Computed values

## Nb<sub>3</sub>B<sub>3</sub>C (space group Cmcm)
DFT-r2SCAN results
volume: 10.5 Å³/atom
observed: volume 10.47 Å³/atom (diffraction)

## NaInS (space group P4/nmm)
DFT-r2SCAN results
volume: 24.7 Å³/atom

## RbAuCl<sub>2</sub> (space group I4/mcm)
r2SCAN+rVV10 results
volume: 28.8 Å³/atom

## Li3CoH6 (space group Fm-3m), no spin
DFT-r2SCAN results
volume: 7.1 Å³/atom

## Mg<sub>4</sub>Ir<sub>4</sub>SiC (space group C2), no spin
DFT-r2SCAN results
volume: 16.1 Å³/atom

## Y<sub>3</sub>Ni<sub>2</sub> (space group Cmmm)
DFT-r2SCAN results
volume: 22.9 Å³/atom
observed: Y3Ni2 (P41212): volume 23.09 Å³/atom (diffraction)

## MgCo2Ni2Ga3 (space group P4/nmm)
DFT-r2SCAN results
volume: 12.2 Å³/atom

## Tm3Pd3Ge2Si (space group P-62m)
DFT-PBE results
volume: 18.6 Å³/atom

## potassium thioarsenate (space group I-43m)
HSEsol results
volume: 27.4 Å³/atom

## Hf<sub>14</sub>Sn (space group R-3)
DFT-r2SCAN results
volume: 22.3 Å³/atom

## Li<sub>3</sub>(BH<sub>4</sub>)I<sub>2</sub> (space group Cmc2<sub>1</sub>)
DFT-PBE results
volume: 18.4 Å³/atom

## BaCaMg<sub>2</sub> (space group P4/mmm)
DFT-r2SCAN results
volume: 36.4 Å³/atom

## Pa<sub>2</sub>O<sub>4</sub>S (space group R-3m)
DFT-r2SCAN results
volume: 15.4 Å³/atom

## Be<sub>3</sub>SeS<sub>2</sub> (space group P3m1)
DFT-r2SCAN results
volume: 15.3 Å³/atom

## InPS<sub>4</sub> (space group I-4)
r2SCAN+rVV10 results
volume: 24.1 Å³/atom
observed: volume 23.87 Å³/atom (diffraction)

## MnPtRh<sub>2</sub>Se<sub>6</sub> (space group R-3)
r2SCAN+rVV10 results
volume: 20.1 Å³/atom

## FeCoIr2 (space group P2/m)
DFT-r2SCAN results
volume: 13.1 Å³/atom

## Sr2Cu3O4Cl2 (space group I4/mmm)
DFT-r2SCAN results
volume: 17.2 Å³/atom
observed: volume 17.07 Å³/atom (diffraction)

## TlCrCl<sub>3</sub> (space group Pnma)
r2SCAN+U+rVV10 results
volume: 24.3 Å³/atom

## AgNiF<sub>3</sub> (space group Pnma)
DFT-PBE results
volume: 12.7 Å³/atom

## Li<sub>5</sub>Ni<sub>2</sub>O<sub>2</sub>F<sub>5</sub> (space group I4/mmm)
r2SCAN+U results
volume: 8.5 Å³/atom

## Lu<sub>2</sub>ReO<sub>5</sub> (space group C2/m)
DFT-r2SCAN results
volume: 12.7 Å³/atom

## silver metavanadate (space group R-3)
r2SCAN+U results
volume: 11.9 Å³/atom
observed: AgVO3 (C2/c): volume 14.08 Å³/atom (diffraction)

## scheelite-type NaIO4 (space group I41/a)
r2SCAN+rVV10 results
volume: 13.5 Å³/atom
observed: volume 14.18 Å³/atom (diffraction)

## Mg6Zr4As3Se7 (space group P-3m1)
r2SCAN+rVV10 results
volume: 20.3 Å³/atom

## KMn2CuP2 (space group I4/mmm)
DFT-r2SCAN results
volume: 20.6 Å³/atom

## LiNiI<sub>3</sub> (space group R3c)
DFT-r2SCAN results
volume: 28.4 Å³/atom

## LiLa<sub>2</sub>DyS<sub>5</sub> (space group Cmc2<sub>1</sub>)
DFT-PBE results
volume: 22.5 Å³/atom

## FeB-type zirconium monosilicide
DFT-r2SCAN results
volume: 17.7 Å³/atom
observed: volume 17.41 Å³/atom (diffraction)

## laffittite (AgHgAsS<sub>3</sub>)
r2SCAN+rVV10 results
volume: 21.9 Å³/atom
observed: volume 21.86 Å³/atom (diffraction)

## K<sub>2</sub>HfSe<sub>3</sub> (space group C2/c)
DFT-PBE results
volume: 33.1 Å³/atom

## Mn<sub>5</sub>Au<sub>3</sub>Ga (space group Amm2)
DFT-r2SCAN results
volume: 15.8 Å³/atom